{"compound": "tetragonal tungsten disilicide", "system": "ε_biax = -1.5% in the (100) plane, all other strains zero", "method": "revPBE", "remark": "without LO-TO splitting", "highest-frequency Γ mode without LO–TO splitting [cm^-1]": 465, "measured": "WSi2 (I4/mmm): highest zone-centre phonon 450 cm⁻¹ (film, Raman scattering)"}
{"compound": "Br2LuO2Sc", "space_group": "P4mm, #99", "system": "ε_biax = -3.6% in the (001) plane, all other strains zero", "method": "SevenNet-l3i5+D3(BJ) (machine-learned potential)", "remark": "without LO-TO splitting", "highest-frequency Γ mode without LO–TO splitting [cm^-1]": 608}
{"compound": "In4TeSe2S", "space_group": "P3m1", "method": "PBE+D3(BJ)", "remark": "without LO-TO splitting", "highest-frequency Γ mode without LO–TO splitting [cm^-1]": 245}
{"compound": "ScSe2Tl", "space_group": "R-3m, #166", "method": "DFT (r2SCAN)", "remark": "without LO-TO splitting", "highest-frequency Γ mode without LO–TO splitting [cm^-1]": 265}
{"compound": "As3KZn4", "space_group": "P4/mmm, #123", "method": "DFT (PBEsol)", "remark": "without LO-TO splitting", "highest-frequency Γ mode without LO–TO splitting [cm^-1]": 228}
{"compound": "TaNSe", "space_group": "P21/c", "method": "DFT (PBEsol)", "remark": "without LO-TO splitting", "highest-frequency Γ mode without LO–TO splitting [cm^-1]": 730}
{"compound": "GeHf4Sn3", "space_group": "P-43m, #215", "method": "MACE-MPA-0 (machine-learned potential)", "remark": "without LO-TO splitting", "highest-frequency Γ mode without LO–TO splitting [cm^-1]": 203}
{"compound": "rock-salt zirconium nitride", "space_group": "Fm-3m, #225", "system": "+1.5% uniaxial strain parallel to [001]", "method": "PET-OMAD-S (machine-learned potential)", "remark": "without LO-TO splitting", "highest-frequency Γ mode without LO–TO splitting [cm^-1]": 501}
{"compound": "cadmium metastannate", "space_group": "C2/m, #12", "method": "DFT-LDA", "remark": "without LO-TO splitting", "highest-frequency Γ mode without LO–TO splitting [cm^-1]": 705}
{"compound": "niobium carbide", "space_group": "Fm-3m, #225", "system": "lattice fixed to that of HfC", "method": "DFT (PBE)", "remark": "without LO-TO splitting", "highest-frequency Γ mode without LO–TO splitting [cm^-1]": 408, "measured": "unstrained NbC (Fm-3m): zone-centre TO phonon 17 THz (zone-centre optical mode, TO and LO not distinguished)"}
{"compound": "ω-titanium", "system": "ε_biax = +1.6% in the (11-20) plane, all other strains zero", "method": "EAM (force field)", "remark": "without LO-TO splitting", "highest-frequency Γ mode without LO–TO splitting [cm^-1]": 285}
{"compound": "CaCH2S3Cl", "space_group": "C2/m, #12", "method": "SevenNet-0 (machine-learned potential)", "remark": "doubtful: it relaxed to a cell whose proportions differ from the given one's by over 8%; without LO-TO splitting", "highest-frequency Γ mode without LO–TO splitting [cm^-1]": 2550}
{"compound": "TiHf2Si6", "space_group": "C222", "method": "DFT-LDA", "remark": "without LO-TO splitting", "highest-frequency Γ mode without LO–TO splitting [cm^-1]": 383}
{"compound": "Al4Sr", "space_group": "I4/mmm, #139", "method": "PET-MAD-S 1.6 (machine-learned potential)", "remark": "without LO-TO splitting", "highest-frequency Γ mode without LO–TO splitting [cm^-1]": 356}
{"compound": "C3GeSi3Sn", "space_group": "Pm, #6", "method": "PET-MAD-S 1.6 (machine-learned potential)", "remark": "without LO-TO splitting", "highest-frequency Γ mode without LO–TO splitting [cm^-1]": 893}
{"compound": "hexagonal diamond Sn", "space_group": "P63/mmc", "method": "GFN1-xTB (tight binding)", "remark": "without LO-TO splitting", "highest-frequency Γ mode without LO–TO splitting [cm^-1]": 224, "measured": "Sn (β-Sn, I41/amd): highest zone-centre phonon 126.6 cm⁻¹ (Γ5 mode, zero-pressure value of fit to pressure data, Raman spectroscopy)"}
{"compound": "B2 AlRu", "space_group": "Pm-3m", "method": "DFT (PBE)", "remark": "without LO-TO splitting", "highest-frequency Γ mode without LO–TO splitting [cm^-1]": 308}
{"compound": "AlNbO6Pb2", "space_group": "Pmm2, #25", "method": "SevenNet-0+D3(BJ) (machine-learned potential)", "remark": "without LO-TO splitting", "highest-frequency Γ mode without LO–TO splitting [cm^-1]": 679}
{"compound": "SSeZn2", "space_group": "R3m, #160", "method": "DFT (PBEsol)", "remark": "without LO-TO splitting", "highest-frequency Γ mode without LO–TO splitting [cm^-1]": 301}
{"compound": "NbO8Zr3", "space_group": "Pmmm, #47", "method": "DFT (PBEsol)", "remark": "without LO-TO splitting", "highest-frequency Γ mode without LO–TO splitting [cm^-1]": 663}
{"compound": "CGeSi2", "space_group": "P-4m2, #115", "system": "(001)-plane biaxial strain: -2%", "method": "DFT (PBE)", "remark": "without LO-TO splitting", "highest-frequency Γ mode without LO–TO splitting [cm^-1]": 634}
{"compound": "SSe2Sn4Te", "space_group": "Pmm2, #25", "method": "WC", "remark": "without LO-TO splitting", "highest-frequency Γ mode without LO–TO splitting [cm^-1]": 176}
{"compound": "Ni4SiGe3", "space_group": "R3", "method": "MACE-MPA-0 (machine-learned potential)", "remark": "without LO-TO splitting", "highest-frequency Γ mode without LO–TO splitting [cm^-1]": 320}
{"compound": "MoN5Ta2W2", "space_group": "C2, #5", "method": "PET-OMat-S (machine-learned potential)", "remark": "without LO-TO splitting", "highest-frequency Γ mode without LO–TO splitting [cm^-1]": 567}
{"compound": "AlAsIn2Sb2", "space_group": "Imm2, #44", "system": "(001)-plane biaxial strain: -1.5%", "method": "DFT-LDA", "remark": "without LO-TO splitting", "highest-frequency Γ mode without LO–TO splitting [cm^-1]": 329}
{"compound": "LiNbO2", "space_group": "P63/mmc", "system": "+1% biaxial strain in the (0001) plane", "method": "MACE-MPA-0 (machine-learned potential)", "remark": "without LO-TO splitting", "highest-frequency Γ mode without LO–TO splitting [cm^-1]": 521}
{"compound": "CN2NbZr2", "space_group": "I4mm, #107", "method": "MACE-MPA-0 (machine-learned potential)", "remark": "without LO-TO splitting", "highest-frequency Γ mode without LO–TO splitting [cm^-1]": 518}
{"compound": "CuIrTi6", "space_group": "Pm-3, #200", "method": "MACE-MPA-0 (machine-learned potential)", "remark": "without LO-TO splitting", "highest-frequency Γ mode without LO–TO splitting [cm^-1]": 269}
{"compound": "Al2AsSb", "space_group": "Pmn21, #31", "method": "DFT (PBEsol)", "remark": "without LO-TO splitting", "highest-frequency Γ mode without LO–TO splitting [cm^-1]": 359}
{"compound": "CuPt-ordered GaInSb2", "method": "CHGNet 0.3.0 (machine-learned potential)", "remark": "without LO-TO splitting", "highest-frequency Γ mode without LO–TO splitting [cm^-1]": 147}
{"compound": "AlN2Y", "space_group": "P4/mmm, #123", "method": "LAK", "remark": "without LO-TO splitting", "highest-frequency Γ mode without LO–TO splitting [cm^-1]": 621}
{"compound": "Br2CdHgI2", "space_group": "P-4m2, #115", "system": "(001)-plane biaxial strain: +1.5%", "method": "PBE+D3(BJ)", "remark": "without LO-TO splitting", "highest-frequency Γ mode without LO–TO splitting [cm^-1]": 165}